Computed values

HSE06 gives Al₂ZnCo₃ (space group P4/mmm) a lowest optical phonon frequency at Γ (imaginary shown as negative) of 162.9 cm^-1.
r2SCAN gives AgZn₃ (space group P6̄m2) (lattice parameters set to Au₃Ag values) a Drude ħω_p (rms average over x, y and z) of 8.622 eV, an in-plane Drude plasma frequency of 8.409 eV, a ħω_p,c of 9.033 eV, a ρ0λ averaged over transport directions of 9.251 10⁻¹⁶ Ω m², an ab-plane ρ × λ of 9.330 10⁻¹⁶ Ω m² and a ρλ along the c-axis of 9.098 10⁻¹⁶ Ω m².
HISS predicts that Ta₂SiC (space group Immm) has a density of electronic states g(E) within roughly 0.2 eV on either side of the Fermi level of 0.182 states/eV per atom and an average electron speed at the Fermi level of 7.134 10⁵ m/s.
PBEsol gives Ti₂Ba₃O₇ (space group Fmm2) (at 7.5 gigapascals) a largest Ba–ligand distance in the first coordination shell of 2.781 Å and a ΔV/V0 of -5.277 %.
In experiments on unstrained CuInSe2 (I-42d), the highest zone-centre phonon is 212 cm⁻¹ (unpolarised far-infrared reflectivity). r2SCAN predicts that CuAu-type copper indium selenide (-1.5% (001) biaxial strain) (remark: without LO-TO splitting) has a top zone-centre optical mode of 214 cm^-1.
HISS gives Zn₄CdSTe₄ (space group I4̄) (lattice parameters set to MgZn₄STe₄ values) a calculated band gap of 2.51 eV.
PBEsol+D3(BJ) predicts that Be6S5O (space group P31m) (+0.8% biaxial strain in the (0001) plane) has an E_strained − E_unstrained of 1.334 meV atom⁻¹ and an average in-plane stress (tensile positive) of 2.123 GPa.
PBEsol gives InPt₄Ba (space group F4̄3m) an E_f of -0.53 eV per atom.
HSE06 gives TiIrRhPt (space group Pmmm) (-1.5% uniaxial strain along [100]) a calculated band gap of 0.00 eV.
PBEsol gives CuLi₄NI₂ (space group Immm) a lowest optical phonon frequency at Γ (imaginary shown as negative) of 54.74 cm^-1.
CAM-B3LYP predicts that ZnHg₃Se₄ (space group R3m) has a calculated smallest direct gap of 2.503 eV.
PET-OMat-S (machine-learned potential) gives RhNiF₆ (space group R3̄) (under biaxial strain of +2.4% in the (0001) plane, other dimensions fixed) (remark: without LO-TO splitting) a top zone-centre optical mode of 585 cm^-1.